According to revPBE+D3, alpha-Mn2SiO4 (remark: D3 may have made this false) has a spin moment of Mn of 4.13 μB. Measurements on it find an ordered moment of 4.33 μB (tephroite, single crystal, for Mn, 20 K, M2 site, antiferromagnetic component, in applied magnetic field, polarized neutron diffraction).

At the HSE06+D3 level, 2-MnP4 shows a spin moment of Mn of 0.00 μB.

At the rev-vdW-DF2 level, TbMnO3 (Pnma) (remark: 4f moments left out) shows a spin moment of Mn of 3.00 μB. In the lab, it shows an ordered moment of 3.95 μB (for Mn, the largest moment in an elliptical cycloid, at 12 K, by neutron diffraction, on a powder).

According to PBE, hexagonal Mn5Si3 has a spin moment of Mn of 2.65 μB. Measurements on it find an ordered moment of 2.3 μB (for Mn, the largest of the sites' moments).

At the vdW-DF2 level, spinel MnV2O4 shows a spin moment of Mn of 3.79 μB and a spin moment of V of 1.43 μB. Measurements on it find an ordered moment of 4.2 μB (for Mn, roughly, at 5 K, by neutron diffraction, on a powder) and an ordered moment of 1.3 μB (for V, roughly, at 5 K, by neutron diffraction, on a powder).

At the r2SCAN level, rocksalt MnS shows a spin moment of Mn of 4.31 μB. Measurements on MnS (Fm-3m) find an ordered moment of 4.54 μB (powder, for Mn, 4.2 K, neutron diffraction).

According to B3LYP, iseite (Mn2Mo3O8) has a spin moment of Mn of 4.19 μB and a spin moment of Mo of 0.00 μB. Experiment gives Mn2Mo3O8 (P63mc) an ordered moment of 4.2 μB (for Mn, 2 K, neutron powder diffraction).

At the PBE level, cubic RbMnF3 shows a spin moment of Mn of 4.17 μB.